Calculations on PdRh3 (space group Pm-3m) with PBEsol yield a density of 12.53 g/cm^3, a mean distance to the closest neighbouring atom of 2.689 Å, an a-axis length of 3.803 Å and a mean distance between the rhodium site and the 12 closest atoms of 2.689 Å.
Calculations on trigonal GeHfO4 (space group P-3m1, #164) (P3m1 order with 25% unlike pairs) with r2SCAN yield a density of 3.513 g/cm^3 and a mean distance to the closest neighbouring atom of 1.805 Å.
Calculations on rhombohedral ordered In0.5Ga0.5Se (space group R3m, #160) with PBE+D3(BJ) yield a density of 5.298 g/cm^3, a mean distance to the closest neighbouring atom of 2.572 Å, an a-axis length of 3.898 Å, a unit-cell edge length c of 24.48 Å and a mean distance between the selenium site and the 3 closest atoms of 2.574 Å.
Calculations on orthorhombic ZrMoTi2O8 (space group C222, #21) with PBE yield a density of 4.453 g/cm^3, a mean distance to the closest neighbouring atom of 1.996 Å, an a-axis length of 5.547 Å, a lattice constant b of 9.970 Å, a unit-cell edge length c of 5.542 Å and a mean distance between the molybdenum site and the 6 closest atoms of 2.003 Å.
Calculations on rock-salt germanium monoselenide with PBEsol yield a density of 5.881 g/cm^3, a mean distance to the closest neighbouring atom of 2.776 Å, an a-axis length of 5.553 Å and a mean distance between the selenium site and the 6 closest atoms of 2.776 Å. When GeSe (Fm-3m) is measured, a = 5.73 Å (high-temperature cubic B1). When GeSe (orthorhombic, Pnma) is measured, the density is 5.52 g/cm³.
Calculations on trigonal ordered TiS1.5Se0.5 (space group P3m1, #156) with PBE+D3(BJ) yield a density of 3.903 g/cm^3, a mean distance to the closest neighbouring atom of 2.430 Å, an a-axis length of 3.386 Å, a unit-cell edge length c of 11.61 Å and a mean distance between the titanium site and the 6 closest atoms of 2.444 Å.
With rev-vdW-DF2, we obtain for orthorhombic ordered Sn0.5Ge0.5S (space group Cmc2_1, #36) a density of 4.565 g/cm^3, a mean distance to the closest neighbouring atom of 2.485 Å, an a-axis length of 5.657 Å, a lattice constant b of 5.750 Å, a unit-cell edge length c of 11.43 Å and a d_avg (S site to first-shell neighbours) of 2.513 Å.
Calculations on rhombohedral MgB2TiO6 (space group R-3, #148) with PBEsol yield a density of 3.469 g/cm^3, a mean distance to the closest neighbouring atom of 1.515 Å, an a-axis length of 4.657 Å, a unit-cell edge length c of 14.51 Å and a mean distance between the magnesium site and the 6 closest atoms of 2.119 Å.
Calculations on rock-salt YS (space group Fm-3m) with PBE yield a density of 4.757 g/cm^3, a mean distance to the closest neighbouring atom of 2.764 Å, an a-axis length of 5.528 Å and a mean distance between the yttrium site and the 6 closest atoms of 2.764 Å. Experiment gives it a density of 4.92 g/cm³ (cubic) and a = 5.492 Å.
Calculations on monoclinic BiGa2AlP4 (space group Pm, #6) with PBE yield a density of 4.460 g/cm^3, a mean distance to the closest neighbouring atom of 2.418 Å, an a-axis length of 6.820 Å, a lattice constant b of 3.925 Å, a unit-cell edge length c of 6.974 Å and a lattice parameter β (conventional cell) of 95.27 degrees.
With PBE, we obtain for ZrC (space group R3m) a density of 5.246 g/cm^3, a mean distance to the closest neighbouring atom of 2.189 Å, an a-axis length of 3.672 Å, a unit-cell edge length c of 41.97 Å and a mean distance between the zirconium site and the 4 closest atoms of 2.202 Å. When ZrC (Fm-3m) is measured, the density is 6.44 g/cm³.
With PBE, we obtain for NbRe2 (space group I4/mmm) a density of 16.19 g/cm^3, a mean distance to the closest neighbouring atom of 2.743 Å, an a-axis length of 3.173 Å, a unit-cell edge length c of 9.480 Å and a mean distance between the rhenium site and the 8 closest atoms of 2.745 Å.